First-principles data

## MgCdZn2Te4 in Cm, (010) surface, 6.7 Å film
PBE results
mean nearest-neighbour (NN) spacing: 2.681 Å
z_max − z_min of the slab's atomic positions: 4.932 Å
minimum interatomic distance: 2.609 Å

## In5AlN6 in P3m1, Se substituting for N (site 1 of 6), 1 in 18
r2SCAN results
substitution energy: 0.75 eV

## LiH in R-3m, Mn at the Li position, under -2.4% of biaxial strain in the (111) plane, 1 in 16
PBE results
remark: doubtful: it includes the strain energy of another functional's geometry
substitution energy: 1.78 eV

## Na3LiSb2Nb2O12 in R3
MACE-MPA-0 (machine-learned potential) results
heat of formation: -2.16 eV atom⁻¹

## InS in P63/mmc, two-dimensional structure, 2 layers
r²SCAN+D3(BJ) results
cleavage energy: 0.26 J m-2

## CoNiGeSi in P21, (100) surface, 13.5 Å film
r2SCAN results
remark: doubtful: it includes the strain energy of another functional's geometry
surface energy: 1.18 J m-2

## ordered PtGe0.375Si0.625 in Pm, neutral Pt-site vacancy (site 1 of 6), 32-atom cell, from the pure elements
PET-OMat-S (machine-learned potential) results
defect formation energy: 1.76 eV

## Ge2NBr in Pmn21
PBE0@PBE results
theoretical lowest direct band-gap energy E_dir: 2.222 eV

## L12 Pd3Fe, neutral Fe-on-Pd antisite, 32-atom cell
PBEsol results
electronic DOS in a window of about ±0.4 eV centered on the Fermi energy: 0.940 states/eV per atom
spin polarization around the Fermi energy: -46.47 %
net μ_spin per cell: 36.04 Bohr magnetons
maximum spin magnetic moment on a single atom: 3.260 Bohr magnetons

## IrCoGeSi in P21, neutral Ir-on-Co antisite, 32-atom cell, from the pure elements
MACE-MPA-0 (machine-learned potential) results
defect formation energy: 0.15 eV

## NiAgIn3 in P3m1, (11-20) surface, 9.3 Å film
PBE results
vacuum work function: 4.22 eV

## TaTiRu2 in Pmma
PBEsol results
electronic DOS in a window of about ±0.2 eV centered on the Fermi energy: 0.665 states/eV per atom

## CaGa2 in P63/mmc, (10-10) surface, 11.5 Å film
r2SCAN results
mean nearest-neighbour (NN) spacing: 2.809 Å
z_max − z_min of the slab's atomic positions: 10.22 Å
minimum interatomic distance: 2.633 Å

## rutile HfO2, (001) surface, 4.8 Å film
PBEsol results
ionization potential: 4.74 eV

## rock salt NaI
PBEsol results
lattice parameter a: 6.392 Å
experimental value: a = 6.47 Å (298 K)

## In4Se3S, Cd substituting for In (site 4 of 4) in a sheet, 6.25% Cd
PBEsol results
remark: doubtful
electron affinity (EA): 5.69 eV

## CoAg in P-6m2, (11-20) surface, 8.0 Å film
PBEsol results
mean nearest-neighbour (NN) spacing: 2.437 Å
z_max − z_min of the slab's atomic positions: 7.082 Å
minimum interatomic distance: 2.215 Å

## Fe3Ga, film with its surfaces parallel to the (111) planes, about 8 Å thick, with Pt for the outermost Fe
r²SCAN+rVV10 results
magnetic moment per atom: 1.12 μ_B/atom

## Si2Ge2H, two-dimensional structure, with F for the outermost H
LDA results
ionization potential: 7.56 eV

## Pb3MgNb2O9 in P-3m1
MACE-MPA-0 (machine-learned potential) results
heat of formation: -2.18 eV atom⁻¹

## ordered InBr0.5I0.5 in C2/m
PET-OMat-S (machine-learned potential) results
cell volume per atom: 36.9 Å3/atom

## Ga4ScAlAs6 in Cm, neutral As vacancy (site 4 of 6), 36-atom cell
PBE results
remark: doubtful
net μ_spin per cell: 0.258 Bohr magnetons
maximum spin magnetic moment on a single atom: 0.019 Bohr magnetons

## ZrRuO4 in Cmmm
HSEsol results
theoretical largest Eg near the Fermi energy: 1.725 eV
theoretical E_LUMO − E_HOMO: 1.725 eV
maximum spin magnetic moment on a single atom: 1.214 Bohr magnetons

## Pd5InP in P4/mmm, S at the P position, 1 in 4
MACE-MPA-0 (machine-learned potential) results
substitution energy: 1.28 eV